Simulation summary

1. perovskite BaZrS3 [Pnma]: PBE lattice parameter along the a axis 7.158 Å, unit-cell edge length b 10.04 Å, cell length c 7.038 Å, crystallographic density Dx 4.264 g cm⁻³, ⟨dNN⟩ 2.677 Å, shortest interatomic contact 2.550 Å; vs lab value: a = 7.061, b = 9.977, c = 7.014 Å (powder XRD, on the paper's own axes)
2. MoReS₃Se [P3m1]: PBE+D3(BJ) lattice parameter along the a axis 3.135 Å, cell length c 12.35 Å
3. BiSbSeTe2 [C2/m]: r2SCAN+D3(BJ) lattice parameter along the a axis 20.55 Å, unit-cell edge length b 4.246 Å, cell length c 7.372 Å, conventional unit-cell parameter β 96.80 deg
4. PbB₂GeO₆ [R3̄], In substitutional on Pb, 1 of 4 replaced: PBE lattice parameter along the a axis 4.838 Å, cell length c 16.69 Å, ⟨d⟩ from the doped site to its 6 NNs 2.526 Å, relative change in mean atomic volume -1.359 %